DFT results

At the HSE06+D3 level, EuIr2Si2 (I4/mmm) shows a lattice parameter along the a axis of 4.046 angstrom and a c of 10.016 angstrom. In the lab, EuIr2Si2 (I4/mmm) shows a = 4.066, c = 10.022 Å (10 K, synchrotron powder diffraction). At the PBEsol level, Sr-åkermanite (Sr2MgSi2O7) (P-421m) shows a lattice parameter along the a axis of 8.010 angstrom and a c of 5.146 angstrom. Experiment gives it a = 8.011, c = 5.164 Å (295 K, powder XRD).